Computed values

tetragonal KC (I4_1/acd) | DFT (LDA) | volume: 24.1 Å³ per atom [experiment: volume 26.00 Å³/atom (diffraction)]
orthorhombic PbSiCSn (Pmm2) | vdW-DF-cx | volume: 22.6 Å³ per atom